Simulation summary

PBE+D3(BJ) predicts that nevskite (bismuth monoselenide) (space group P-3m1, trigonal) (-1.6% equibiaxial strain in (0001)) has a lattice parameter a of 4.153 Å, a unit-cell parameter c of 23.00 Å, a ρ of 8.353 g/cm³, a mean distance to the closest neighbouring atom of 2.920 Å, a min. Bi–1NN distance of 2.856 Å and a maximum first-shell bond length around bismuth of 3.406 Å. Measurements on unstrained BiSe (P-3m1) find a = 5.99 Å (298 K). Measurements on unstrained BiSe (hexagonal, P-3m1) find a density of 8.4 g/cm³.
DFT (PBEsol) gives NaLiGa8 (space group C2/m, monoclinic) (remark: doubtful) a lattice parameter a of 11.95 Å.
r2SCAN meta-GGA gives Y2Re4SiGeC2 (space group Amm2, orthorhombic) a lattice parameter a of 7.349 Å, a b of 3.963 Å, a unit-cell parameter c of 10.86 Å, a ρ of 11.00 g/cm³, a mean distance to the closest neighbouring atom of 2.207 Å and a min. C–1NN distance of 1.933 Å.
r2SCAN meta-GGA gives W6Ir5Pt (space group Pmm2, orthorhombic) (pressurized to 5 GPa) a lattice parameter a of 2.751 Å, a b of 13.35 Å, a unit-cell parameter c of 4.834 Å, a ρ of 21.13 g/cm³, a mean distance to the closest neighbouring atom of 2.711 Å and a min. Ir–1NN distance of 2.687 Å.
DFT (PBE) predicts that a sheet of PtSSe has a lattice parameter a of 3.657 Å, a b of 6.339 Å, a mean distance to the closest neighbouring atom of 2.443 Å and a height difference Δz between the highest and lowest atoms of 2.637 Å.
DFT (PBEsol) gives alpha-Ta2C (space group P-3m1) (-2% biaxial strain in the (0001) plane) a lattice parameter a of 3.036 Å, a unit-cell parameter c of 4.982 Å, a ρ of 15.62 g/cm³, a mean distance to the closest neighbouring atom of 2.163 Å, a min. C–1NN distance of 2.163 Å and a maximum first-shell bond length around carbon of 2.163 Å. In experiments on unstrained Ta2C (P-3m1), a = 3.097, c = 4.94 Å and the density is 15.1 g/cm³ (298 K).
DFT (PBEsol) predicts that CrCoHgZn (space group P4mm) (at 8 GPa) has a lattice parameter a of 3.065 Å, a unit-cell parameter c of 5.804 Å, a ρ of 11.48 g/cm³, a mean distance to the closest neighbouring atom of 2.530 Å and a mean distance between the cobalt site and the 9 closest atoms of 2.566 Å.
DFT-LDA gives Sn2GeSi (space group Pmm2, orthorhombic) a lattice parameter a of 4.192 Å, a b of 4.245 Å, a unit-cell parameter c of 6.029 Å, a ρ of 5.234 g/cm³, a mean distance to the closest neighbouring atom of 2.528 Å and a min. Sn–1NN distance of 2.575 Å.
PBE+D3(BJ) gives beta-zirconium nitride chloride (pressurized to 3 GPa) a lattice parameter a of 3.576 Å, a unit-cell parameter c of 26.49 Å, a ρ of 4.776 g/cm³, a mean distance to the closest neighbouring atom of 2.319 Å, a min. N–1NN distance of 2.114 Å and a maximum first-shell bond length around nitrogen of 2.166 Å. In the lab, ZrNCl (R-3m) at ambient pressure shows a = 3.605, c = 27.672 Å (single crystal, single-crystal X-ray diffraction).
DFT (PBEsol) gives YScTi2O7 (space group C2, monoclinic) (+2% [100] uniaxial strain) a lattice parameter a of 6.642 Å, a b of 8.969 Å, a unit-cell parameter c of 5.152 Å, a ρ of 3.753 g/cm³, a mean distance to the closest neighbouring atom of 1.887 Å and a min. Sc–1NN distance of 2.083 Å.
r2SCAN meta-GGA gives Hf3Zr2N5 (space group R-3m, rhombohedral) a lattice parameter a of 3.208 Å, a unit-cell parameter c of 39.49 Å, a ρ of 11.15 g/cm³, a mean distance to the closest neighbouring atom of 2.247 Å, a min. N–1NN distance of 2.217 Å and a maximum first-shell bond length around nitrogen of 2.323 Å.
PBE+D3(BJ) gives VSn2S6 (space group P-3m1, trigonal) a lattice parameter a of 3.550 Å, a unit-cell parameter c of 17.01 Å, a ρ of 4.301 g/cm³, a mean distance to the closest neighbouring atom of 2.509 Å, a min. S–1NN distance of 2.425 Å and a maximum first-shell bond length around sulfur of 2.552 Å.
DFT (PBE) gives Sn2GeSi3N8 (space group Pm, monoclinic) a lattice parameter a of 8.113 Å, a b of 3.116 Å, a unit-cell parameter c of 8.175 Å, a ρ of 4.638 g/cm³, a mean distance to the closest neighbouring atom of 1.805 Å and a conventional-cell β of 118.7 degrees.
DFT (PBEsol) gives LiMg14SbO16 (space group P4/mmm, tetragonal) (+1.5% equibiaxial strain in (110)) a lattice parameter a of 8.586 Å, a unit-cell parameter c of 4.346 Å, a ρ of 3.759 g/cm³, a mean distance to the closest neighbouring atom of 2.071 Å, a min. Sb–1NN distance of 2.173 Å and a maximum first-shell bond length around antimony of 2.245 Å.
DFT (PBEsol) predicts that Li2Co3NbO8 (space group R-3m) has a lattice parameter a of 5.769 Å, a unit-cell parameter c of 13.80 Å, a ρ of 5.155 g/cm³ and a mean distance to the closest neighbouring atom of 1.905 Å.
DFT (PBEsol) gives TiMoRh3Co3 (space group P4mm) (-0.8% biaxial strain in the (001) plane) a lattice parameter a of 3.657 Å, a unit-cell parameter c of 7.387 Å, a ρ of 10.58 g/cm³, a mean distance to the closest neighbouring atom of 2.529 Å, a min. Mo–1NN distance of 2.468 Å and a maximum first-shell bond length around molybdenum of 2.627 Å.
DFT (PBEsol) gives TiPtSi4 (space group Amm2, orthorhombic) a lattice parameter a of 4.232 Å, a b of 3.413 Å, a unit-cell parameter c of 11.71 Å, a ρ of 6.974 g/cm³ and a mean distance to the closest neighbouring atom of 2.570 Å.
r2SCAN meta-GGA gives FeSbO4 (iron antimonate) (space group Cmmm, orthorhombic) a lattice parameter a of 6.454 Å, a b of 6.696 Å, a unit-cell parameter c of 3.084 Å, a ρ of 6.022 g/cm³, a mean distance to the closest neighbouring atom of 1.983 Å and a min. Sb–1NN distance of 1.961 Å. As measured, FeSbO4 (rutile, P42/mnm) has a density of 6 g/cm³ (powder).
r2SCAN meta-GGA gives W3Ge2Si4 (space group Cm, monoclinic) (+0.75% equibiaxial strain in (100)) a lattice parameter a of 12.12 Å, a b of 4.633 Å, a unit-cell parameter c of 4.615 Å, a ρ of 10.55 g/cm³, a mean distance to the closest neighbouring atom of 2.608 Å and a min. W–1NN distance of 2.569 Å.
DFT (PBEsol) predicts that PdAu (space group R-3m) has a lattice parameter a of 2.820 Å, a unit-cell parameter c of 13.71 Å, a ρ of 16.00 g/cm³, a mean distance to the closest neighbouring atom of 2.806 Å, a min. Pd–1NN distance of 2.806 Å and a maximum first-shell bond length around palladium of 2.820 Å.
DFT-LDA gives Ga5AlP5As (space group Cm, monoclinic) (pressurized to 1 GPa) a lattice parameter a of 12.90 Å, a b of 3.815 Å, a unit-cell parameter c of 10.86 Å, a ρ of 4.183 g/cm³, a mean distance to the closest neighbouring atom of 2.289 Å and a min. As–1NN distance of 2.314 Å.
DFT (PBE) predicts that Na7LiB4O10 (space group P1, triclinic) (-2% equibiaxial strain in (001)) has a lattice parameter a of 6.309 Å, a b of 6.393 Å, a unit-cell parameter c of 6.829 Å, a ρ of 2.473 g/cm³, a mean distance to the closest neighbouring atom of 1.703 Å and a min. Li–1NN distance of 1.995 Å.
DFT (PBE) gives InAlSb2 (space group P3m1) a lattice parameter a of 4.531 Å, a unit-cell parameter c of 7.467 Å, a ρ of 4.819 g/cm³, a mean distance to the closest neighbouring atom of 2.744 Å, a min. Al–1NN distance of 2.703 Å and a maximum first-shell bond length around aluminum of 2.747 Å.
PBE+D3(BJ) predicts that HfSnS2Se2 (space group P3m1, trigonal) has a lattice parameter a of 3.702 Å, a unit-cell parameter c of 12.00 Å, a ρ of 6.052 g/cm³ and a mean distance to the closest neighbouring atom of 2.609 Å.